First-principles data

Within GGA-PBEsol, Mg2AlGeP (#11) is found to have a density of states within about 0.2 eV of the Fermi energy of 0.119 states/eV per atom, a Voigt–Reuss–Hill shear modulus of 22.32 GPa, a modulus of elasticity (Hill average) of 59.63 GPa, a Poisson's ratio νH in the Hill approximation of 0.336, a longitudinal wave velocity of the polycrystalline aggregate of 5.479 km s⁻¹ and a polycrystalline transverse sound velocity of 2.723 km s⁻¹. Within LDA, CoSi2 (#140) is found to have an atomic volume of 12 Å^3/atom. Experiment gives CoSi2 (Fm-3m) a volume of 12.87 Å³/atom (diffraction). MgSnO2 (#107) was studied in GGA-PBEsol, where its atomic volume equals 17 Å^3/atom. Sc2SnN3 (#71) was studied in HSE, where its density of states within about 0.2 eV of the Fermi energy equals 0.145 states/eV per atom, its Voigt–Reuss–Hill shear modulus equals 100.3 GPa, its modulus of elasticity (Hill average) equals 253.3 GPa, its Poisson's ratio νH in the Hill approximation equals 0.263, its longitudinal wave velocity of the polycrystalline aggregate equals 7.409 km s⁻¹ and its polycrystalline transverse sound velocity equals 4.203 km s⁻¹. Within GGA-PBEsol, La2CdCuSi2 (#187) is found to have a ρλ along the c-axis of 21.09 10⁻¹⁶ Ω m², a Poisson's ratio νH in the Hill approximation of 0.287, a longitudinal wave velocity of the polycrystalline aggregate of 4.566 km s⁻¹, a polycrystalline transverse sound velocity of 2.495 km s⁻¹ and an elastic-constant Debye temperature TD of 293.7 K. CuGeF6 (#2) was studied in GGA-PBEsol, where its B0 equals 31 GPa. Ta2Si (I4/mcm) was studied in PET-OMAD-S (machine-learned potential), where its C44 equals 109.5 GPa, its Poisson's ratio νH in the Hill approximation equals 0.295, its longitudinal wave velocity of the polycrystalline aggregate equals 4.792 km s⁻¹, its polycrystalline transverse sound velocity equals 2.585 km s⁻¹ and its elastic-constant Debye temperature TD equals 342.2 K. Within HSE, TaPt (Cmcm) (-1.5% biaxial strain in the (010) plane) is found to have an atomic volume of 16 Å^3/atom. ordered ScSe0.5Te0.5 (#166) was studied in RPA@r²SCAN, where its heat of formation equals -1.5 eV atom⁻¹. Within GGA-PBEsol, KGeSb (#186) is found to have an atomic volume of 31 Å^3/atom. Within GGA-PBEsol, SiO2 (I-4) is found to have a static εr of 4. In the lab, SiO2 (amorphous, vitreous silica) shows a static permittivity of 4. KBa2BiO5 (#71) (biaxially strained by -3% in the (010) plane) was studied in GGA-PBEsol (remark: without LO-TO splitting), where its highest optical phonon frequency at Γ equals 652 cm-1. Within HSE, Ba2CoAgC (P4/mmm) (at 1.5 GPa) is found to have an atomic volume of 24 Å^3/atom. Within LDA, VHfTaC3 (#44) is found to have a heat of formation of -0.7 eV atom⁻¹. Within r²SCAN, RhCuAl2 (#123) is found to have a lowest optical-branch frequency at the BZ center (negative for an imaginary mode) of 101.2 cm-1. Within LDA, ScPt2Zn (#139) (uniaxially strained by -0.75% along [100]) is found to have an atomic volume of 15 Å^3/atom.